Compound, Symmetry, Functional, Remark, Result, measured
NiAs-type PtPb, -, PBE0, -, volume 22.1 Å^3/atom, volume 21.49 Å³/atom (diffraction)
A15 Ti3Ir, -, vdW-DF3-opt2, -, heat of formation -0.58 eV/atom, -
Bi2 O6 Sr1, P-31m, BLYP, -, heat of formation -1.36 eV/atom, -
hP12-WB2, -, "HSE06, corrected for spin-orbit coupling", -, heat of formation -0.32 eV/atom, -
CrB-type NbB, -, HSEsol, -, volume 11.1 Å^3/atom, volume 11.39 Å³/atom (diffraction)
Na1 Sb1, P21/c, revPBE+D3, -, heat of formation -0.33 eV/atom, formation enthalpy -66.2 kJ/mol (at 298 K)
Cr2 O12 S3, R-3, rVV10, in its own antiferromagnetic order, net magnetic moment μ 0.00 μ_B/atom, -
L12 TaRh3, Pm-3m, revTPSS, -, volume 14.2 Å^3/atom, volume 14.38 Å³/atom (diffraction)
cubic NbC, -, rVV10, -, ω_TO(Γ) 498 1/cm, "zone-centre TO phonon 17 THz, or 567 cm⁻¹ (zone-centre optical mode, TO and LO not distinguished)"
huntite-type GdFe3(BO3)4, -, BEEF-vdW, -, orientation-averaged shear modulus G 48.9 GPa; isotropic modulus of elasticity E 132 GPa; isotropic Poisson ratio ν 0.353; c11 278 GPa; c12 161 GPa; c13 88.7 GPa, -
Fe1 Rh2 Sn1, I4/mmm, DFT-r2SCAN, -, net magnetic moment μ 1.03 μ_B/atom, "saturation moment per atom 0.925 μB (tetragonally distorted Heusler, 4.2 K)"
Li2In2SiS6, Cc, RPBE, -, heat of formation -0.84 eV/atom, -
3R-LaCuO2, -, HSE06+D3, -, highest vibrational frequency at Γ including longitudinal-transverse optical splitting 719 1/cm, -
CaTa4O11, P6322, r2SCAN0, -, heat of formation -3.26 eV/atom, -
monoclinic Ga2S3, -, HSEsol, -, computed band-gap energy 2.95 eV, band gap 2.8 eV
L12 Cu3Au, Pm-3m, OFR2, -, longitudinal sound speed 4.32 km/s; transverse sound velocity v_t 2.05 km/s; Debye characteristic temperature 290 K, "Debye temperature 285 K (calorimetric, ordered)"